First-principles data

According to hybrid DFT (HSE06), PbCaHf2O6 (P4/mmm) has a theoretical direct band gap of 4.288 eV.
At the PET-MAD-S 1.6 (machine-learned potential) level, AuInO3 (C2/c) (-2% biaxial strain in the (010) plane) shows a volume per atom of 13.0 Å^3/atom.
At the LDA+U level, calcite-type NiCO3 shows a largest local magnetic moment (spin contribution) of 1.712 Bohr magnetons. Experiment gives it an ordered moment of 1.9 μB (for Ni, at 4.5 K, by neutron diffraction, on a powder).
According to DFT-PBE, wurtzite HgTe (+2.4% biaxial strain in the (11-20) plane, other dimensions held) (remark: without LO-TO splitting) has an ω_max(Γ) of 112 cm⁻¹. When HgTe (zinc blende, F-43m) is measured, the highest zone-centre phonon is 116 cm⁻¹ (film, 1.5 K, resonant Raman scattering).
At the DFT (LDA) level, ZrGeSb (P4/nmm) shows a density of electronic states g(E) within roughly 0.2 eV on either side of the Fermi level of 0.345 states/eV per atom.
According to PET-MAD-S 1.6 (machine-learned potential), SnGeO4 (P21/c) (-0.5% biaxial strain in the (001) plane) has a strain energy Es of 0.613 meV atom⁻¹ and an average in-plane stress (σxx + σyy)/2 (tensile > 0) of -1.863 GPa.
According to SCAN, Sn3S4Se2 (P3m1) has a directionally averaged hole effective mass (harmonic mean) of 0.686 m₀.
According to PET-OMAD-S (machine-learned potential), TiTa (Cmmm) has a volume per atom of 17.0 Å^3/atom.
According to SevenNet-l3i5+D3(BJ) (machine-learned potential), LaAgOTe (P3m1) has a volume per atom of 25.4 Å^3/atom.
According to optB88-vdW, alpha-FePO4 (remark: not the ground state) has a volume per atom of 12.9 Å^3/atom. As measured, it has a volume of 13.66 Å³/atom (293 K, diffraction).
At the SevenNet-l3i5 (machine-learned potential) level, Ru5Co3Al8 (Pmmm) shows a volume per atom of 13.0 Å^3/atom.
At the PET-MAD-S 1.6+D3(BJ) (machine-learned potential) level, InGa5N6 (P31m) (+1% biaxial strain in the (10-10) plane) shows a strain energy Es of 2.797 meV atom⁻¹ and an average in-plane stress (σxx + σyy)/2 (tensile > 0) of 3.644 GPa.
According to PET-MAD-S 1.6+D3(BJ) (machine-learned potential), Ca2H2ClBr (P4mm) has an elastic constant C44 of 30.49 GPa.
According to Buckingham (force field), TiO2 (Pnma) (remark: doubtful: it relaxed to a cell whose proportions differ from the given one's by over 8%) has a volume per atom of 17.2 Å^3/atom. Experimentally, TiO2 (P42/mnm) has a volume of 10.39 Å³/atom (300 K, diffraction).
At the DFT-PBE level, face-centered cubic W shows a volume per atom of 16.5 Å^3/atom. Experimentally, W (Im-3m) has a volume of 15.85 Å³/atom (diffraction).
According to SevenNet-0 (machine-learned potential), HfN (P63/mmc) has a polycrystalline shear modulus in the Voigt-Reuss-Hill approximation of 119.8 GPa, an isotropic Young's modulus in the Voigt–Reuss–Hill (VRH) scheme of 309.6 GPa, a relative energy (rocksalt phase = 0) of 288.1 meV atom⁻¹, a VRH Poisson's ratio of 0.292, a longitudinal wave velocity of the polycrystalline aggregate of 5.539 km s⁻¹ and a transverse elastic wave velocity in the polycrystal of 3.002 km s⁻¹. In the lab, HfN (Fm-3m) shows a Young's modulus of 420 GPa (ceramic, 298 K, 5% porosity). In the lab, HfN (cubic, Fm-3m) shows a shear modulus of 202 GPa and a Poisson's ratio of 0.25.
At the GW (G0W0@PBE) level, Mg3PAs (Pmm2) (+2% biaxial strain in the (001) plane) shows a theoretical direct band gap of 1.921 eV.
At the DFT (LDA) level, LaPd2In (P63/mmc) (remark: doubtful: the average over energy may be far from the value at the Fermi level itself, and can even change the other way) shows a density of electronic states g(E) within roughly 0.2 eV on either side of the Fermi level of 0.536 states/eV per atom.
At the DFT-PBE level, Li3TaSe2Te2 (Cc) (remark: doubtful: it includes the strain energy of another functional's geometry) shows a ΔE relative to the Cmm2 configuration of 1.208 meV atom⁻¹.
According to PBE+D3(BJ), InGaSSe (P-6m2) (-1% biaxial strain in the (0001) plane) has a volume per atom of 24.7 Å^3/atom.
At the SevenNet-l3i5 (machine-learned potential) level, Ti2CN (P4/mmm) shows an E_f of -1.38 eV per atom.
According to DFT-PBEsol, BAlAs2 (P-4m2) has a polycrystalline shear modulus in the Voigt-Reuss-Hill approximation of 61.51 GPa, an isotropic Young's modulus in the Voigt–Reuss–Hill (VRH) scheme of 152.1 GPa, an elastic constant C11 of 185.9 GPa, an elastic constant C12 of 27.83 GPa and an elastic constant C13 of 62.91 GPa.
According to DFT-PBEsol, Ti2Sn (P63/mmc) (at 5 GPa) has a relative change in volume ΔV/V0 of -3.571 %.
According to DFT (r2SCAN), Rb2TiF6 (P-3m1) has a ρ_calc of 3.853 g/cm3, a mean nearest-neighbour distance of 2.115 Å, a lattice constant a of 5.907 Å, a cell parameter along the c axis of 4.746 Å and an avg. NN distance at the Rb site (12 neighbors) of 2.994 Å. In experiments on it, the density is 3.6 g/cm³.